Simulation summary

FePtCuNi<sub>2</sub> (space group Pm) | EAM (force field) | volume: 12 Å³/atom
PtNi<sub>3</sub>B<sub>2</sub> (space group Fmm2) | DFT (PBEsol) | volume: 9 Å³/atom
Ca2Ag2BiSb (space group Pmc21) | DFT-LDA | volume: 24 Å³/atom
Cd<sub>2</sub>Mg<sub>3</sub>ZnS<sub>6</sub> (space group Pm) | PET-OMAD-S (machine-learned potential) | volume: 23 Å³/atom
Co5GaC2 (space group Immm) | DFT (PBEsol) (remark: not the ground state) | volume: 9 Å³/atom
wurtzite cadmium telluride | r2SCAN meta-GGA | volume: 35 Å³/atom; vs lab value: CdTe (F-43m): volume 34.01 Å³/atom (diffraction)
Ru<sub>2</sub>Cu<sub>3</sub>Al<sub>5</sub> (space group C2/m) | MACE-MPA-0 (machine-learned potential) | volume: 14 Å³/atom
Sc<sub>3</sub>GaN<sub>4</sub> (space group C2/c) | DFT (PBEsol) | volume: 11 Å³/atom
Al<sub>9</sub>NiPt<sub>5</sub> (space group R3) | MACE-MPA-0 (machine-learned potential) | volume: 16 Å³/atom
In<sub>4</sub>Sb<sub>3</sub>AsSn<sub>4</sub>S<sub>4</sub> (space group R3m) | DFT (PBEsol) | volume: 29 Å³/atom
Ta<sub>2</sub>CoRu<sub>3</sub> (space group R-3m) | PET-OMat-S (machine-learned potential) | volume: 15 Å³/atom
SrMgH<sub>4</sub> (space group Cmc2<sub>1</sub>) | HSE06 hybrid DFT | volume: 12 Å³/atom
TaTi<sub>2</sub>WMo<sub>2</sub> (space group P4/mmm) | DFT (PBEsol) | volume: 16 Å³/atom
Ca3LaY4C16 (space group I4mm) | DFT (PBEsol) | volume: 14 Å³/atom
Hg<sub>4</sub>Ag<sub>5</sub> (space group I4/mmm) | r2SCAN meta-GGA | volume: 20 Å³/atom
Zn<sub>2</sub>Ge<sub>2</sub>TeSe (space group Pm) | r2SCAN meta-GGA (remark: doubtful: this method may have relaxed the cell to another structure than the given one) | volume: 23 Å³/atom
Ni<sub>3</sub>GeSe<sub>4</sub> (space group I-42m) | r2SCAN meta-GGA | volume: 20 Å³/atom
LaAuO<sub>3</sub> (space group P2<sub>1</sub>/m) | DFT (PBEsol) | volume: 15 Å³/atom; vs lab value: LaAuO3 (Pbcm): volume 15.02 Å³/atom (diffraction)
cadmium cyanamide (space group I-42d) | PET-OMAD-S (machine-learned potential) | volume: 17 Å³/atom; vs lab value: CdCN2 (R-3m): volume 13.10 Å³/atom (diffraction)
Hf6FeSn2 (space group P-62m) | r2SCAN meta-GGA | volume: 21 Å³/atom
MgCd<sub>3</sub>HgSeTe<sub>4</sub> (space group P1) | PET-OMat-S+D3(BJ) (machine-learned potential) | volume: 33 Å³/atom
Ag<sub>4</sub>CdHgBr<sub>8</sub> (space group Amm2) | PET-OMAD-S (machine-learned potential) | volume: 31 Å³/atom
LaPdRh3Hg (space group R3m) | BEEF-vdW | volume: 19 Å³/atom
Na<sub>2</sub>Li<sub>2</sub>ZrO<sub>4</sub> (space group C2/m) | r2SCAN meta-GGA | volume: 12 Å³/atom